{"compound": "Ge1 Si1 W1", "space_group": "Cm", "system": "-3% uniaxial strain along [010]", "method": "GGA-PBEsol", "volume per atom [A^3/atom]": 13.9}
{"compound": "CuPt-ordered InP₀.₅As₀.₅", "method": "GGA-PBE", "shear modulus (VRH average) [GPa]": 27.34, "aggregate Young's modulus Y (VRH) [GPa]": 70.04, "elastic stiffness c11 [GPa]": 94.85, "elastic stiffness c12 [GPa]": 35.96, "elastic stiffness c13 [GPa]": 28.81, "elastic stiffness c33 [GPa]": 103.1}
{"compound": "STO", "space_group": "R3m", "method": "HSE", "calculated electronic band gap [eV]": 3.30, "expt.": "SrTiO3 (cubic perovskite, Pm-3m): band gap = 3.2 eV"}
{"compound": "O4 Ti1 V1", "space_group": "I4̄m2", "system": "+4.5% shear strain between [110] and [001]", "method": "GGA-PBE", "net spin moment [Bohr magnetons per atom]": 0.17}
{"compound": "In1 N3 Sc2", "space_group": "P3̄m1", "method": "r²SCAN", "E_f [eV atom⁻¹]": -1.44}
{"compound": "Bi3 Sb1 Te6", "space_group": "R3m", "system": "-1% biaxial strain in the (0001) plane", "method": "r²SCAN", "calculated electronic band gap [eV]": 0.64}
{"compound": "Cl2 In1 P2 V1", "space_group": "Pm", "system": "+1% biaxial strain in the (100) plane", "method": "revPBE", "calculated electronic band gap [eV]": 0.33}
{"compound": "ordered NiGe₀.₂₅Si₀.₇₅", "space_group": "Pm", "method": "rSCAN", "density of states within about 0.2 eV of the Fermi energy [states/eV per atom]": 0.284}
{"compound": "Fe1 Pt1", "space_group": "Pm3̄m", "system": "on the lattice of CoFe", "method": "r²SCAN+rVV10", "density of states within about 0.2 eV of the Fermi energy [states/eV per atom]": 0.869, "Fermi velocity averaged over the Fermi surface [10⁵ m/s]": 4.504, "spin polarization around the Fermi energy [%]": -79.52, "largest atomic spin magnetic moment [μB]": 2.926, "expt.": "unstrained Fe1 Pt1 (CuAuI type, P4/mmm): ordered moment = 2.8 μB (for Fe, 300 K, atomically ordered)"}
{"compound": "yttrium nickel borocarbide", "space_group": "I4/mmm", "system": "+2% biaxial strain in the (001) plane", "method": "PET-OMat-S (machine-learned potential)", "volume per atom [A^3/atom]": 11.0}
{"compound": "Be1 Se2 Zn1", "space_group": "P3m1", "system": "+3% shear strain between [1-100] and [0001]", "method": "GGA-PBEsol", "mean NN distance [angstrom]": 2.281, "shortest bond length from Zn to its first coordination sphere [angstrom]": 2.390, "maximum distance from Zn to its first-shell neighbors [angstrom]": 2.427}
{"compound": "Al1 W1", "space_group": "Cmmm", "method": "rev-vdW-DF2", "lowest optical-branch frequency at the BZ center (negative for an imaginary mode) [cm⁻¹]": 27.70}
{"compound": "MnNiF4", "space_group": "Cmmm", "method": "GGA-PBE", "remark": "doubtful", "effective mass of electrons [mₑ]": 2.45}
{"compound": "Ba1 Ca1 O4 V1", "space_group": "I4mm", "method": "GGA-PBE", "remark": "doubtful: it includes the strain energy of another functional's geometry", "E_f [eV atom⁻¹]": -2.79}
{"compound": "zinc-blende InP", "space_group": "F-43m", "method": "PET-MAD-S 1.6 (machine-learned potential)", "volume per atom [A^3/atom]": 25.7, "expt.": "volume = 25.41 Å³/atom (diffraction)"}
{"compound": "Ti6ZnAlC2", "space_group": "P4/mmm", "method": "MACE-MPA-0 (machine-learned potential)", "E_f [eV atom⁻¹]": -0.56}
{"compound": "Al1 B1 P2", "space_group": "P4̄m2", "method": "GGA-PBE", "mass density [g/cm3]": 2.586, "mean NN distance [angstrom]": 2.126, "a [angstrom]": 3.497, "cell parameter along the c axis [angstrom]": 5.238, "average Al-site bond length (4 nearest neighbors) [angstrom]": 2.324}
{"compound": "B2 nickel monoaluminide", "method": "GGA-PBE", "elastic stiffness c44 [GPa]": 117.8, "VRH Poisson's ratio": 0.308, "speed of sound (longitudinal, polycrystalline) [km s⁻¹]": 6.530, "polycrystalline transverse sound velocity [km s⁻¹]": 3.442, "elastic-constant Debye temperature TD [K]": 498.9, "expt.": "C44 = 112.1 GPa (B2), Poisson's ratio = 0.31 (single crystal, aggregate average of measured single-crystal constants)"}
{"compound": "Pb2 Se1 Te3 Zn2", "space_group": "Pmmm", "method": "r²SCAN", "calculated electronic band gap [eV]": 0.00}
{"compound": "Pd1 Pt1 Si2", "space_group": "Pmn2₁", "system": "+0.8% uniaxial strain along [100]", "method": "PET-MAD-S 1.6 (machine-learned potential)", "volume per atom [A^3/atom]": 14.9}
{"compound": "Nb7 Zr1", "space_group": "P2/m", "system": "-0.75% biaxial strain in the (100) plane", "method": "SevenNet-0 (machine-learned potential)", "elastic strain energy [meV/atom]": 0.935, "average in-plane normal stress (+ tensile, − compressive) [GPa]": -1.127}
{"compound": "Ga1 In1 Li2 O4", "space_group": "C2/m", "method": "GGA-PBEsol", "calculated electronic band gap [eV]": 2.85}
{"compound": "C1 Ge1 Si2", "space_group": "P3m1", "method": "GGA-PBE", "density of states within about 0.2 eV of the Fermi energy [states/eV per atom]": 0.133}
{"compound": "zinc-blende GaP", "space_group": "F-43m", "method": "RPBE+D3", "calculated electronic band gap [eV]": 1.68, "expt.": "band gap = 2.2 eV (zincblende, 300 K)"}
{"compound": "Co2 Ni1 Pd1 Pt2", "space_group": "C2/m", "method": "BLYP", "net spin moment [Bohr magnetons per atom]": 0.92}
{"compound": "N2 Zr3", "space_group": "R3m", "method": "GGA-PBE", "density of states within about 0.2 eV of the Fermi energy [states/eV per atom]": 0.746}
{"compound": "Mo1 Se4 Ta1", "space_group": "Pm", "method": "rev-vdW-DF2", "mass density [g/cm3]": 7.804, "mean NN distance [angstrom]": 2.563, "a [angstrom]": 5.874, "cell parameter along the b axis [angstrom]": 3.384, "cell parameter along the c axis [angstrom]": 6.647, "∠(a, c) of the conventional cell [°]": 107.3}
{"compound": "Al1 As1 P1 Tl1", "space_group": "Pmm2", "system": "on the lattice of InAlPAs", "method": "HSE", "calculated electronic band gap [eV]": 1.05}
{"compound": "Fe1 Nb1 O6 Pb2", "space_group": "P4/mmm", "method": "PET-OMat-S (machine-learned potential)", "volume per atom [A^3/atom]": 13.3}
{"compound": "GaSb", "space_group": "Pa-3", "method": "r²SCAN", "density of states within about 0.4 eV of the Fermi energy [states/eV per atom]": 0.134}
{"compound": "KTlI2", "space_group": "P-3m1", "method": "PW91", "calculated smallest valence-to-conduction band gap at the same k-point [eV]": 2.903}
{"compound": "Li4 Nb1 O6 Sb1", "space_group": "C2", "method": "GGA-PBE", "remark": "doubtful", "effective mass of electrons [mₑ]": 3.47}